DFT results

compound  symmetry  case  method  remark  result  expt.
Nb4ZnSnC2  P-6m2, No. 187  (11-20) facet, 7.9 Å thick film  HSE06  -  calculated band gap 0.00 eV  -
MnNiSn  F-43m  (110) surface, 10.2 Å film  r2SCAN  doubtful  spin polarisation near the Fermi level 5.96 %  -
Ti3C2N  C2/m, No. 12  Zr-for-Ti substitution (ZrTi) (site 2 of 2), site fraction 1/15  r2SCAN  -  density of states within about 0.4 eV of the Fermi level 0.253 states/eV per atom  -
Y3Au4Ga2  C2/m, No. 12  (001) facet, 7.7 Å thick film  r²SCAN+SOC  -  density of states within about 0.2 eV of the Fermi level 0.659 states/eV per atom  -
NaAcPb2S4  I4/mmm, No. 139  (100) facet, 5.9 Å thick film  HSEsol  -  calculated smallest direct gap 2.603 eV  -
Rh5Zn  -  thin (101)-oriented layer, ~10 Å thick ({331} of the parent cubic lattice)  LDA  -  density of states within about 0.2 eV of the Fermi level 1.365 states/eV per atom  -
cubic BaSnO3  -  Cd-for-Sn substitution (CdSn), site fraction 1/8  HSE06  -  calculated widest gap near the Fermi level 2.652 eV; calculated gap between filled and empty levels 0.000 eV  undoped BaSnO3 (cubic perovskite, Pm-3m): band gap 2.95 eV (single crystal, optical transmission)
Fe2Ir  C2/m, No. 12  -  PBEsol+DMFT  -  largest lasting moment of a d shell in the paramagnet 2.279 μB; largest instantaneous moment of a d shell 2.618 μB  -
Cs2OsCl5Br  I4mm, No. 107  (100) facet, 3.6 Å thick film  PBEsol  -  work function 4.96 eV  -
Sc4IrCoNi2  R-3m  (11-20) surface, 4.4 Å film  HSE06  doubtful: it includes the strain energy of another functional's geometry  surface energy 1.53 J/m²  -
Na2AgPbCl6  R3  F substituting for Cl (site 2 of 2), 1 in 24  LDA  doubtful: the cells may differ in a second way, such as a distortion that only some of them made, so their differences needn't come from the stated change  density of states within about 0.4 eV of the Fermi level 0.270 states/eV per atom  -
Ti2NbIn  Fm-3m, No. 225  Mn-for-Ti substitution (MnTi), site fraction 1/16  r²SCAN+rVV10  -  largest spin moment on one atom 3.651 μB  -